At the vdW-DF-cx level, Tl3VS4 in I-43m shows a formation enthalpy of -0.62 eV per atom. At the revPBE+D3 level, spinel ZnMn2O4 shows a formation enthalpy of -1.55 eV per atom. In the lab, ZnMn2O4 (I41/amd) shows a formation enthalpy of -1337 kJ/mol (hetaerolite, 298.15 K). According to BLYP, ErCl3 in C2/m (remark: it relaxed far from the starting structure) has a formation enthalpy of -2.42 eV per atom. In the lab, it shows a formation enthalpy of -996.9 kJ/mol (powder, average of published experimental values). According to PBE+D3, Cs3Bi2I6Cl3 in P-3m1 has a formation enthalpy of -1.19 eV per atom.